Computed values

crystal; symmetry; system; method; enthalpy of formation [eV per atom]; measured
Sb3AsTe6; P2_1/m; -; r2SCAN; -0.06; -
CdMg2Se3; Cc; -; r²SCAN+rVV10; -1.21; -
Zn8Rh4Sr; I4/mmm; -; r2SCAN; -0.40; -
CoZr6As2; P-62m; -; r²SCAN+rVV10; -0.80; -
C3As4; P-43m; -; r2SCAN; 0.87; -
fluorite-type platinum dialuminide; -; -; r²SCANh; -1.01; formation enthalpy -252 kJ/mol (quoted from the de Boer and Pretorius compilations)
YAsO3; Pnma; -; HSE06; -2.46; -
Ga32O47S; C2; -; B3LYP; -1.89; -
Ca4GeSiO8; F-43m; -; HSE06; -2.70; -
RuSn7O16; C2; -; r²SCANh; -1.74; -
CrTiAs; P-62m; -; r2SCAN; -0.62; -
Ti3MoRe2; Cmmm; -; r2SCAN; -0.28; -
cadmium aluminate (CdAl2O4); R3m; spin-restricted; r2SCAN; -2.65; CdAl2O4 (Fd-3m): formation enthalpy -1917 kJ/mol (298 K, Kubaschewski's thermochemical tables)
antiperovskite AlTi3C; -; -; r2SCAN; -0.67; -
Ni3La; R-3m; -; r2SCAN; -0.26; formation enthalpy -84.1 kJ/mol
NiHf6Sb2; P-62m; -; r²SCAN+rVV10; -0.57; -
Al2MgPo4; I-4; -; r²SCAN+rVV10; -0.42; -
yttrium monochloride (YCl); R-3m; -; r²SCAN+rVV10; -1.82; -
calcium titanate (CaTiO3); R-3; -; r²SCAN+U; -3.41; CaTiO3 (α): formation enthalpy -1658.5 kJ/mol (298 K)
RhFe14Mn; Cmmm; -; r2SCAN; -0.01; -
NaSi2N3; Cmc2_1; -; r²SCAN+rVV10; -1.27; -
TiY2N; Immm; spin-restricted; r2SCAN; -0.94; -
SrZn3Ga; I4mm; -; r2SCAN; -0.33; -
Bi3Hg3Pu2; Pmmm; -; r2SCAN; -0.40; -